DFT results

1. CrRuFeGe in R3m: rVV10 maximum local spin moment 1.970 μB
2. HPb2PF10 in P-1, no. 2, substitutional antimony impurity at the lead site, 1 of 4 replaced: r²SCAN (remark: doubtful: differences from other cells or methods may come from unequal k-meshes, smearings or other settings) maximum local spin moment 0.195 μB
3. Fe9Se8 in Fm-3m, no. 225: HSE (remark: doubtful) maximum local spin moment 3.286 μB
4. CrI3 in R-3: rVV10 maximum local spin moment 2.978 μB, MAE (positive for easy axis) 0.090 meV per atom, MCA energy density (+ easy axis, − easy plane) 0.420 MJ/m³, orbital contribution to the magnetic moment of the most magnetic element 0.076 μB [expt.: ordered moment = 3 μB (for Cr, 4 K, neutron powder diffraction); CrI3 (P3112): magnetic anisotropy constant = 0.31 MJ/m³ (1.5 K, K1)]
5. Ni4ZnO5 in C2/m: r2SCAN+rVV10 (remark: not the ground state) maximum local spin moment 1.690 μB
6. Sr2LaCoMnO7 in I4mm, neutral Sr vacancy (9-fold site), 48-atom cell: HSEsol maximum local spin moment 2.702 μB
7. MnSe in I-4m2, no. 119: AM05 maximum local spin moment 4.115 μB
8. CsMnAs in P4/nmm, Li substituting for Mn, 1 in 8: SOGGA11 maximum local spin moment 3.347 μB
9. NpCl3 in P6_3/m, no. 176: GGA-PBEsol maximum local spin moment 3.699 μB
10. B8 MgTe, substitutional germanium impurity at the tellurium site, 4.17% Ge-doped: r²SCAN (remark: doubtful) maximum local spin moment 0.742 μB
11. OsLi2Cl6 in R-3, no. 148: HSE06+D3(BJ) maximum local spin moment 1.626 μB
12. NiSrTeO6(11-20) slab in P312, no. 149, t_film = 5.0 Å: LDA+U+SOC maximum local spin moment 0.983 μB, largest absolute orbital contribution to an atom's magnetic moment 0.239 μB
13. TiNb2HfO8 in C2, no. 5, neutral vacancy on the oxygen sublattice (next to 2 Nb and 1 Ti), supercell of 36 atoms: HSE03 maximum local spin moment 0.675 μB
14. FeSrO6I in P312, no. 149: r²SCAN (remark: not the ground state) maximum local spin moment 4.056 μB
15. Cr3InMg2S8 in R-3m, no. 166: TM (remark: not the ground state) maximum local spin moment 2.929 μB
16. TlSmS2(11-20) slab in R-3m, no. 166, t_film = 4.1 Å: HSE12 maximum local spin moment 5.025 μB
17. CuI2O6 in P2_1, no. 4: r²SCAN maximum local spin moment 0.703 μB
18. double perovskite NbCrSr2O6: WC (remark: not the ground state) maximum local spin moment 2.442 μB
19. Ge3Si5 in I-42m, neutral Si vacancy (next to 3 Ge and 1 Si), 64-atom cell: HSE maximum local spin moment 0.213 μB
20. Ir2MnV in P4/mmm, no. 123, neutral vacancy on the manganese sublattice, supercell of 32 atoms: r²SCAN (remark: doubtful: the cell, or its vacuum, may be too small for this result) maximum local spin moment 3.448 μB
21. TlMoOI4 in P1, no. 1: DFT-LDA (remark: not the ground state; doubtful: the moment doesn't fit the electron count, so bands are partly filled on this k-mesh) maximum local spin moment 0.676 μB
22. IrCs3F6 in C2/m, no. 12, neutral interstitial oxygen, supercell of 30 atoms: r2SCAN+D3(BJ)-ATM (remark: doubtful: differences from other cells or methods may come from unequal k-meshes, smearings or other settings) maximum local spin moment 0.744 μB
23. Al3NiMn2(110) slab in P4/mmm, no. 123, t_film = 3.9 Å: HSE maximum local spin moment 4.230 μB
24. HoVO4 in I41/amd, (100) surface, 7.1 Å film: rev-vdW-DF2+U maximum local spin moment 3.938 μB